Calculated properties

formula & symmetry & system & theory & remark & result & experiment \\
\hline
Ga3AlBSb5 & R3m & - & N12 & - & cell volume per atom 26.4 Å^3/atom & - \\
HfTa3SiC2 & Cmcm & - & HSE06 & - & computed band gap E$_{g}$ 0.00 eV & - \\
C$_{28}$H$_{24}$N$_{2}$O$_{4}$S$_{4}$ & P$\bar{1}$, #2 & - & AK13 & - & electron effective mass m* 3.33 m0 & - \\
CaFeOS & Cmc21 & - & HSE06 & - & cell volume per atom 17.9 Å^3/atom & CaFeOS (P63mc): volume = 17.29 Å³/atom (293 K, diffraction) \\
Al$_{4}$Co$_{3}$Pt & Im$\bar{3}$m, #229 & - & PBEsol & - & lowest q = 0 optical phonon frequency ν$_{opt}$ (minus sign if imaginary) 121.8 cm-1 & - \\
BGaN$_{2}$ & P$\bar{6}$m2, #187 & - & GW (G0W0 from r²SCAN) & - & computed band gap E$_{g}$ 3.05 eV & - \\
AuW$_{3}$ & Pm$\bar{3}$n, #223 & ε_[111] = -1.6%, uniaxial & r2SCAN & doubtful & electronic DOS in a window of about ±0.2 eV centered on the Fermi energy 0.576 states/eV per atom; strain energy per atom 1.083 meV per atom & - \\
Au$_{6}$BaCa$_{3}$Cu$_{2}$ & R3m, #160 & - & MACE-MPA-0 (machine-learned potential) & without LO-TO splitting & highest Γ-point phonon frequency 174 cm-1 & - \\
V3Ge & Cmcm & - & optB88-vdW & - & computed band gap E$_{g}$ 0.00 eV & V3Ge (A15, Pm-3n): band gap = 0 eV (a metal, no gap) \\
Hf$_{2}$KPbSe$_{6}$ & C2/c, #15 & - & r2SCAN & - & electronic DOS in a window of about ±0.4 eV centered on the Fermi energy 0.276 states/eV per atom & - \\
InAl5P2As4 & P3m1 & - & HSE06 & - & cell volume per atom 22.9 Å^3/atom & - \\
Pb2Cu2CoO2S2 & I4/mmm & - & HSE06 & - & computed band gap E$_{g}$ 0.00 eV & - \\
TiTaNi2Al4 & Pmm2 & - & HSE06 & - & electronic DOS in a window of about ±0.2 eV centered on the Fermi energy 0.364 states/eV per atom & - \\
Ag3Ni & P4/mmm & - & LDA+SOC & - & electronic DOS in a window of about ±0.2 eV centered on the Fermi energy 0.592 states/eV per atom & - \\
URuGa₅ & P4/mmm & - & PET-OMat-S (machine-learned potential) & not the ground state & lowest q = 0 optical phonon frequency ν$_{opt}$ (minus sign if imaginary) 92.04 cm-1 & - \\
ZrPtAl & P-62m & - & r2SCAN & doubtful: it relaxed to a cell whose proportions differ from the given one's by over 8% & cell volume per atom 17.7 Å^3/atom & - \\
NOZr$_{4}$ & Cmmm, #65 & - & PBEsol & - & cell volume per atom 15.7 Å^3/atom & - \\
AuCoIn$_{4}$La$_{12}$ & P$\bar{6}$2m, #189 & - & optPBE-vdW & - & cell volume per atom 31.8 Å^3/atom & - \\
CaGePd & P2$_{1}$/c, #14 & - & AM05 & - & electronic DOS in a window of about ±0.4 eV centered on the Fermi energy 0.404 states/eV per atom & - \\
Ba5P2OSe & P4/mmm & - & MACE-MPA-0 (machine-learned potential) & - & elastic modulus C$_{44}$ 16.12 GPa; Hill-averaged Poisson ratio 0.276; v$_{L}$ (polycrystal) 3.911 km s⁻¹; polycrystalline transverse sound velocity 2.176 km s⁻¹; Debye temperature from elastic constants 222.1 K & - \\
Zr2Si & P4/nmm & - & LDA & doubtful: it includes the strain energy of another functional's geometry & formation energy per atom -0.72 eV per atom & Zr2Si (I4/mcm): formation enthalpy = -210 kJ/mol (298 K) \\
FeNi$_{2}$Pt$_{12}$ & I4/m, #87 & - & PBEsol & - & formation energy per atom -0.07 eV per atom & - \\
NiCo3 & P4/mmm & - & PBEsol & - & magnetic moment per atom 1.42 μB/atom & - \\
Ni2SiO4 & Fd-3m & - & PBEsol & - & electron effective mass m* 0.96 m0 & - \\
Rb2Se5 & C2/m & on the lattice of K2Se5 & PBEsol & - & harmonic average of the effective mass of holes over crystal directions 0.403 m0 & - \\
Nb$_{2}$Ti$_{3}$V$_{4}$ & P$\bar{3}$m1, #164 & (0001)-plane biaxial strain: +1% & HISS & - & cell volume per atom 15.7 Å^3/atom & - \\
AsLiO$_{2}$ & P4/nmm, #129 & - & HSE06+D3 & - & cell volume per atom 11.0 Å^3/atom & - \\
AgCd2GaS2Se2 & Cm & - & HSE06 & - & cell volume per atom 25.4 Å^3/atom & - \\
C$_{5}$H$_{8}$Te$_{3}$ & C2/c, #15 & at 6 GPa & HSE06+D3 & - & a-axis lattice constant 10.64 angstrom; unit-cell edge length b 8.059 angstrom; c lattice constant 8.660 angstrom; ρ 4.144 g/cc; mean nearest-neighbour (NN) spacing 1.322 angstrom; min. Te–1NN distance 2.019 angstrom & - \\
HgSe$_{3}$Te$_{3}$Zn$_{5}$ & P3m1, #156 & at 0.5 GPa & r2SCAN & - & cell volume per atom 26.5 Å^3/atom & - \\
Ag$_{2}$Al$_{5}$Ti & I4/mmm, #139 & - & vdW-DF-cx & - & formation energy per atom -0.22 eV per atom & - \\
PbSn2Se3 & P-3m1 & - & PBEsol & - & lowest q = 0 optical phonon frequency ν$_{opt}$ (minus sign if imaginary) 41.64 cm-1 & - \\